DFT results

According to PBEsol, In₉Ir₂Ca (P6/mmm) has an enthalpy of formation of -0.20 eV atom⁻¹. At the LDA level, Al₂Ga₅As₃Sb₄ (R3m) shows an enthalpy of formation of -0.23 eV atom⁻¹. At the RPA@PBEsol level, Rh₅Ca (P6/mmm) (remark: doubtful: it includes the strain energy of another functional's geometry) shows an enthalpy of formation of 0.01 eV atom⁻¹. At the r2SCAN level, GaCu₄Y (Cmmm) shows an enthalpy of formation of -0.33 eV atom⁻¹. At the PET-OMat-S (machine-learned potential) level, GaCo₂PtSc₄ (R3̄m) shows an enthalpy of formation of -0.62 eV atom⁻¹. At the r2SCAN level, ScYO₄ (Cm) shows an enthalpy of formation of -3.21 eV atom⁻¹. At the HSE06 level, Al₄RhCo₂ (R3̄m) shows an enthalpy of formation of -0.54 eV atom⁻¹. At the RPA@r²SCAN level, Sc₂CI₂ (R3̄m) (relaxed from C2/m) shows an enthalpy of formation of -1.20 eV atom⁻¹. According to TM, CrV₂P₆ (P6/mmm) has an enthalpy of formation of 0.20 eV atom⁻¹. At the optPBE-vdW level, PtMo₃S₇Te (Pm) shows an enthalpy of formation of -0.65 eV atom⁻¹. According to PET-OMAD-S (machine-learned potential), Y₄Sb₃S (Pmm2) has an enthalpy of formation of -1.31 eV atom⁻¹. At the LDA level, ReVSe₂Te₂ (P6̄m2) (remark: doubtful: it includes the strain energy of another functional's geometry) shows an enthalpy of formation of -0.17 eV atom⁻¹. At the PBEsol level, CoAl (P213) shows an enthalpy of formation of -0.41 eV atom⁻¹. Measurements on CoAl (Pm-3m) find a formation enthalpy of -108 kJ/mol (give or take 0.03, by calorimetry, though another measurement gave -0.694 eV). According to TM, Cd₂SiO₄ (I4/mmm) has an enthalpy of formation of -1.77 eV atom⁻¹. At the r2SCAN level, WSrF₆ (C2/m) (remark: doubtful: it relaxed to a cell whose proportions differ from the given one's by over 8%) shows an enthalpy of formation of -3.09 eV atom⁻¹. At the r2SCAN level, SiPd₂ (I4/mmm) shows an enthalpy of formation of -0.50 eV atom⁻¹. Experimentally, SiPd2 (P-62m) has a formation enthalpy of -240.2 kJ/mol. According to r2SCAN, WLi₆O₆ (R3̄) has an enthalpy of formation of -2.31 eV atom⁻¹. At the r²SCAN+rVV10 level, AuRbF₄ (P4/mmm) (remark: doubtful: it includes the strain energy of another functional's geometry) shows an enthalpy of formation of -1.78 eV atom⁻¹. According to MACE-MPA-0 (machine-learned potential), Bi₄Au₃AgO₈ (R3̄m) has an enthalpy of formation of -0.85 eV atom⁻¹. According to r2SCAN, Ni₃Fe₃Cu (R3m) has an enthalpy of formation of 0.06 eV atom⁻¹. According to r2SCAN, GeAs₂S₂Te₂ (Pmm2) has an enthalpy of formation of 0.06 eV atom⁻¹. At the BEEF-vdW level, CsIrS2 (P63/mmc) shows an enthalpy of formation of -0.67 eV atom⁻¹. At the PBEsol level, SnCaSb₂O₈ (C2/m) (remark: doubtful: it relaxed to a cell whose proportions differ from the given one's by over 8%) shows an enthalpy of formation of -1.85 eV atom⁻¹. According to r²SCAN+rVV10, Sn₈Ir (P6̄2m) has an enthalpy of formation of 0.01 eV atom⁻¹.